DFT results

Compound & Symmetry & Theory & Calculated least direct gap with spin-orbit coupling [eV] & measured \\
\hline
CaTa2N4 & Cmcm & r2SCAN meta-GGA & 1.11 & - \\
Sr3UO6 & P21/c & r2SCAN meta-GGA & 2.20 & - \\
antimony sulfobromide & Pnma & r²SCAN+rVV10 & 2.01 & band gap 2.22 eV \\
HgTl$_{2}$GeTe$_{4}$ & I$\bar{4}$2m & r²SCAN+rVV10 & 0.36 & - \\
InAuTe$_{2}$ & I$\bar{4}$2m & r²SCAN+rVV10 & 1.33 & - \\
InBiGeO$_{5}$ & C2/c & r2SCAN meta-GGA & 2.83 & - \\
Ta$_{3}$LaO$_{9}$ & P2$_{1}$/m & r2SCAN meta-GGA & 3.72 & - \\
RhScTe & F$\bar{4}$3m & r2SCAN meta-GGA & 0.77 & - \\
W3Se4S2 & P-6m2 & r²SCAN+rVV10 & 0.61 & - \\